Crystal	Space group	System	Method	Remark	top zone-centre optical mode [cm⁻¹]	expt.
molybdenum tungsten selenide MoWSe6	#99	-	DFT-PBE	without LO-TO splitting	354	-
WO3 (tungsten trioxide)	#221	[111] axis strained by +3%, remaining dimensions unchanged	DFT-PBE	without LO-TO splitting	544	-
GeSi3	#160	under biaxial strain of +2.4% in the (0001) plane, other dimensions fixed	MACE-MPA-0 (machine-learned potential)	without LO-TO splitting	381	Si0.75Ge0.25 (diamond-type random alloy, Fd-3m): highest zone-centre phonon 502 cm⁻¹ (film, 300 K, Raman scattering)
fluorite CdF2	Fm-3m	-	DFT (r2SCAN)	without LO-TO splitting	313	highest zone-centre phonon 315 cm⁻¹ (300 K, Raman scattering)